HSE predicts that TiGe2O6 in No. 58 has a calculated band gap of 3.05 eV.
HSE gives Rb8Zn11GeS16 in No. 5 a calculated band gap of 2.91 eV.
G0W0 with spin-orbit coupling predicts that TlIn7P8 in No. 216 has a calculated band gap of 1.05 eV.
GW (G₀W₀@r2SCAN) gives BaRh2Se4 in No. 11 (start: r²SCAN) a calculated band gap of 1.50 eV.
PBE0 gives TlNbO4 in No. 13 a calculated band gap of 4.37 eV.
HSE gives DyScS3 in Pnma (remark: 4f levels left out) a calculated band gap of 2.70 eV.
HSE gives HgGa2S3Br2 in No. 38 a calculated band gap of 2.49 eV.
r²SCAN predicts that TlSr16Hf7O32 in No. 10 has a calculated band gap of 0.00 eV.
r²SCAN gives NdB3C3 in No. 167 (remark: 4f levels left out) a calculated band gap of 0.00 eV.
r2SCAN+U predicts that LiCrV4O12 in C2/c has a calculated band gap of 1.96 eV.
HSE gives Ba7PdIr8F48 in P1 a calculated band gap of 1.06 eV.
r²SCAN predicts that RbTa8B2Te8 in No. 8 has a calculated band gap of 0.00 eV.
HSE predicts that TiSn2O4 in P42/mbc has a calculated band gap of 1.91 eV. Measurements on TiSn2O4 (P42/mbc) find an optical gap of 1.5 eV (roughly, the onset of the photovoltage, at an unstated temperature, by surface photovoltage spectroscopy, on a powder).
HSE predicts that ZnRe2O8 in No. 164 has a calculated band gap of 5.67 eV.
HSE predicts that Bi2Cd3OF10 in C2 has a calculated band gap of 4.13 eV.
HSE predicts that Y2MnIrO6 in No. 14 has a calculated band gap of 2.04 eV.
r2SCAN+rVV10 gives Cs2GeCl4 in C2/m a calculated band gap of 3.88 eV.
HSE gives CuMg2AlTe4 in Pc a calculated band gap of 2.60 eV.
HSE gives SrMgB2O5 in No. 61 a calculated band gap of 7.24 eV.
HSEsol predicts that WO3 in No. 122 has a calculated band gap of 4.17 eV. Experimentally, WO3 (phase not stated) has a band gap of 2.6 eV (direct).
r2SCANh gives Bi3Ge5BTeO18 in P1 a calculated band gap of 4.24 eV.
QSGW predicts that In2Si2O7 in No. 12 has a calculated band gap of 7.13 eV.
G0W0 with spin-orbit coupling predicts that Ca3GaAs3 in No. 62 has a calculated band gap of 1.27 eV.
HSE gives La3GdO4Cl4 in Pmm2 a calculated band gap of 5.75 eV.